Computed values

When Mg substituting for Hf (13-fold site) in Hf3Te2 [I4/mmm] (1 in 15) is calculated with HSE06, the N(E) within ~0.4 eV of EF is 0.406 states/eV per atom. We ran PBEsol on a V_Ge⁰ center in CuMn2Ge [P4/mmm] (32-atom supercell) and found that its N(E) within ~0.4 eV of EF is 0.774 states/eV per atom, its DOS spin polarization near EF is -13.29 % and its highest spin magnetic moment among all atomic sites is 2.717 μB. We ran r2SCAN on a slab cut parallel to the (11-20) plane of Zr4GeC2As (≈8 Å thick, Zr → Sc substitution at the outermost Zr sites) and found that its N(E) within ~0.2 eV of EF is 0.333 states/eV per atom. When the (110) facet of AuIrHf4 [P4/mmm] (4.6 Å thick) is calculated with PBEsol, the vacuum work function is 4.04 eV. When Al2PtCa [R3m] is calculated with PBEsol, the atomic volume is 21.0 Å3/atom. When a neutral K vacancy in KBiS2 [P-3m1] (36-atom cell, from the pure elements) is calculated with HSE06 (remark: doubtful: it includes the strain energy of another functional's geometry), the E_f is 3.29 eV. We ran HSE06 on a Na_Al center in purple plague (Al2Au) [Fm-3m] (x_Na = 3.12%) (remark: doubtful) and found that its N(E) within ~0.4 eV of EF is 0.309 states/eV per atom. We ran r2SCAN+rVV10 on MnTi2SeS5 [Cm] and found that its atomic volume is 19.5 Å3/atom. When a W_Rh⁰ center (site 2 of 2) in Rh2MoW [Pmm2] (relative to the pure elements, supercell of 32 atoms) is calculated with r2SCAN+rVV10+SOC, the E_f is 1.73 eV. When the (101) surface of Sc5PtIn4 [P4/mmm] (9.6 Å film) is calculated with r2SCAN, the specific surface energy is 1.34 J/m2. When a V_Sr⁰ center in GaYSr [P4/nmm] (24-atom supercell) is calculated with HSE06, the N(E) within ~0.4 eV of EF is 0.661 states/eV per atom. When MnCrFe2 [Immm] is calculated with GAM (remark: doubtful), the N(E) within ~0.4 eV of EF is 1.026 states/eV per atom, the DOS spin polarization near EF is 13.83 % and the highest spin magnetic moment among all atomic sites is 2.674 μB. We ran PBEsol on the (110) facet of Co2NbMg [P4/mmm] (4.3 Å thick) and found that its ⟨dNN⟩ is 2.412 Å, its slab thickness d between the centres of the outermost atoms is 2.420 Å and its smallest interatomic separation is 2.331 Å. We ran PBEsol on a Cr_V center in VP2O7 [P21] (1-in-4 replacement) and found that its substitution energy E_sub is 1.29 eV. When the (100) facet of TaHfC2 [P4/nmm] (6.4 Å thick) is calculated with PBEsol, the ⟨dNN⟩ is 2.135 Å, the slab thickness d between the centres of the outermost atoms is 4.739 Å and the smallest interatomic separation is 2.087 Å. As measured, Bi4Se3 (R-3m) has a = 4.27, c = 40 Å (diffraction). When laitakarite (Bi4Se3) is calculated with r2SCAN+rVV10, the lattice parameter a is 4.276 Å and the c is 40.57 Å. When the (11-20) facet of Sn2Au2CaSr [P-3m1] (4.8 Å thick) is calculated with HSE12s, the calculated energy band gap is 0.00 eV. We ran HSE06 on Ni2Hf3SiGe3 [Cm] and found that its formation enthalpy is -0.68 eV atom⁻¹. We ran r2SCAN+rVV10 on a Pb_Si center in Pt5Ba2Si [I4mm] (1-in-4 replacement) and found that its N(E) within ~0.4 eV of EF is 0.340 states/eV per atom. When the (101) facet of ZnPtTi4 [P4/mmm] (8.9 Å thick) is calculated with rMS-RPBEl, the calculated energy band gap is 0.00 eV. We ran r2SCAN+rVV10 on NiYP2 [I-4m2] and found that its atomic volume is 16.4 Å3/atom. When a slab cut parallel to the (101) plane of AgTiZr (≈10 Å thick, Ag → Li substitution at the outermost Ag sites) is calculated with r2SCAN (remark: doubtful), the vacuum work function is 3.32 eV. We ran r2SCAN on a neutral Ga vacancy in BaGa2Ge2 [Cmcm] (30-atom cell, from the pure elements) and found that its E_f is 1.74 eV. When Co4Ta [I4/m] is calculated with MS0, the magnetic moment is 1.13 μ_B/atom.